| Crystal | Symmetry | System | Method | Remark | Result | observed |
|---|---|---|---|---|---|---|
| CrCoCu | Imm2 | (110) surface, 10.1 Å film | LDA | doubtful | calculated band gap 0.00 eV | - |
| indium monotelluride (InTe) | P6_3/mmc | two-dimensional (2D) nanosheet, 1 layer | r²SCAN+D3(BJ) | - | calculated smallest direct gap 2.030 eV | InTe (P63/mmc): band gap = 2.1 eV (film, 1 layer, scanning tunnelling spectroscopy) |
| CoAg | R-3m | (11-20) surface, 6.7 Å film | PBEsol | - | density of states within about 0.2 eV of the Fermi level 1.044 states/eV per atom; spin polarisation near the Fermi level -72.88 %; largest spin moment on one atom 1.829 μB | - |
| Ga6TeSe5 | Cm | - | r²SCAN+D3(BJ) | - | lattice constant a 16.40 Å; lattice constant b 3.814 Å; lattice constant c 12.00 Å; density 5.098 g/cm³; mean distance to the nearest neighbour 2.458 Å; β of the conventional cell 125.3 ° | - |
| SnGeO4 | P-421m | (100) surface, 4.6 Å film | PBE0@PBE | - | calculated smallest direct gap 5.080 eV | - |
| 2H-MoS2 | P63/mmc | neutral Mo vacancy, under +1% of biaxial strain in the (0001) plane, 24-atom cell | PBE+D3(BJ) | doubtful: the moment doesn't fit the electron count, so bands are partly filled on this k-mesh | net spin moment of the cell 1.81 μB; largest spin moment on one atom 0.251 μB | - |
| NbP | I41md | - | PBE | - | volume 16.0 Å³ per atom | - |
| CuPt-type In0.5Ga0.5P | - | (11-20) surface, 6.0 Å film | HSE06@PBE | - | calculated band gap 1.20 eV | bulk In0.5Ga0.5P (CuPt-ordered, R3m): band gap = 1.85 eV (298 K, ordered alloy, smallest gap observed) |
| YRuBi | F-43m | neutral vacancy on the Y sublattice (V_Y), 24-atom cell | PBE | - | density of states within about 0.4 eV of the Fermi level 1.040 states/eV per atom | - |
| anti-CdI2-type tantalum hemicarbide | - | (10-10) surface, 13.4 Å film | optB86b-vdW | - | density of states within about 0.2 eV of the Fermi level 0.658 states/eV per atom | - |
| ordered Al0.75Ga0.25P0.25As0.75 | Pm | - | r2SCAN | doubtful: it includes the strain energy of another functional's geometry | formation energy -0.61 eV per atom | - |
| TaMoSe4 | P-6m2 | neutral Mo vacancy, 24-atom cell | LDA | - | density of states within about 0.4 eV of the Fermi level 0.688 states/eV per atom | - |
| nickel monosilicide (NiSi) | Pmmn | (010) surface, 14.6 Å film | r2SCAN | - | density of states within about 0.2 eV of the Fermi level 0.304 states/eV per atom | - |
| HfTaC2 | R-3m | neutral Hf on the Ta site (Hf_Ta), 28-atom cell | PBEsol | - | mean outward shift of the defect site's first shell of neighbours 0.031 Å; largest shift of a host atom 0.032 Å | - |
| ordered Hf0.25Ti0.75O2 | C222 | - | PBEsol | - | static dielectric constant 69.6 | - |
| Ru2P | Fm-3m | (111) surface, 6.3 Å film | r²SCAN+rVV10 | doubtful: it includes the strain energy of another functional's geometry | surface energy 2.20 J/m² | - |